Computed values

- TeSO4 (Cc), F substituting for O (site 2 of 4), 1 in 16: DFT (PBEsol) net spin moment of the cell 1 μB, largest spin moment on one atom 0.180 μB
- magnesium aluminium oxide spinel (Fd-3m), Te dopant on a Mg site (TeMg), sublattice concentration 1/8: DFT (PBEsol) theoretical widest gap near the Fermi level 1.945 eV, theoretical gap between filled and empty levels 1.945 eV
- GdNiAl (P-62m): DFT (PBEsol) net moment 2.37 μB/atom
- MoRhCo2 (P3m1), (11-20)-oriented surface, film 5.3 angstroms in thickness: r²SCAN+rVV10 density of states within about 0.2 eV of the Fermi level 0.929 states/eV per atom, spin polarisation near the Fermi level -28.92 %, largest spin moment on one atom 2.160 μB
- Zr3Ni2Si4 (C2/m), (110)-oriented surface, film 10.8 angstroms in thickness: r2SCAN meta-GGA surface energy 1.92 J/m2
- LaCu2F6 (C2/m): SevenNet-l3i5 (machine-learned potential) (remark: without LO-TO splitting) top optical phonon 405 cm-1
- Ti5Si4 (P41212), Al substituting for Si (site 2 of 2), 1 in 16: r2SCAN meta-GGA substitution energy 1.25 eV
- lead disulfide (Pnnm), (100)-oriented surface, film 10.8 angstroms in thickness: mTASK electron affinity 2.66 eV
- D019 Ti3In (P6_3/mmc), Mo dopant on a Ti site (MoTi), sublattice concentration 1/18: r2SCAN meta-GGA lattice constant a 5.919 Å, lattice constant c 4.754 Å, mean distance from the doped site to its 12 nearest neighbours 2.927 Å, change in volume per atom -0.636 %
- RbK4CuSb2 (R-3m), (11-20)-oriented surface, film 11.8 angstroms in thickness: DFT (PBEsol) electron affinity 2.19 eV
- HfPd6Zn5 (Cmmm), (010) surface, 12.0 Å film: DFT (PBEsol) surface energy 1.63 J/m2
- trirutile-type nickel tantalate: DD-RSH-CAM theoretical widest gap near the Fermi level 5.106 eV, theoretical gap between filled and empty levels 5.106 eV, largest spin moment on one atom 1.852 μB; vs experiment: ordered moment 1.6 μB (for Ni, 1.5 K, neutron powder diffraction)
- Ba2Au7Sn (P-4m2), Zn dopant on a Sn site (ZnSn), sublattice concentration 1/4: r2SCAN meta-GGA density of states within about 0.4 eV of the Fermi level 0.325 states/eV per atom
- Ti6NO2 (P-31m), (11-20)-oriented surface, film 10.2 angstroms in thickness: r2SCAN meta-GGA work function 3.52 eV
- BaCuSn (C2/m): DFT-LDA lowest optical phonon at the zone centre (negative if imaginary) 38.04 cm⁻¹
- TiCu2Al4 (R3m), (11-20) surface, 4.2 Å film: r²SCAN+rVV10 density of states within about 0.2 eV of the Fermi level 0.629 states/eV per atom